Simulation summary

formula; symmetry; case; functional; volume [A^3/atom]; experiment
C12H12N2Te2; P-1; at 3 GPa; DFT-LDA; 9.2; C12H12N2Te2 (P-1) at ambient pressure: volume 11.63 Å³/atom (93 K, diffraction)
elemental gallium; R-3m; -0.75% biaxial strain in the (0001) plane; DFT (r2SCAN); 21.4; unstrained Ga (Cmcm): volume 18.63 Å³/atom (220 K, diffraction)
Ge2Sn2STe3; P4/mmm; -; PET-OMAD-S (machine-learned potential); 26.8; -
Na3TeF; Pm-3m; -; PET-MAD-S 1.6+D3(BJ) (machine-learned potential); 19.3; -
Nb2Ge; I4/mmm; -; PET-MAD-S 1.6 (machine-learned potential); 17.3; -
Nb6Cr2Sn; Imm2; +1.5% biaxial strain in the (001) plane; DFT (r2SCAN); 17.1; -
MgB2GeO6; R-3; at 2 GPa; DFT (r2SCAN); 8.6; -
SnGeSe2; Pmmm; -; DFT (PBEsol); 23.9; -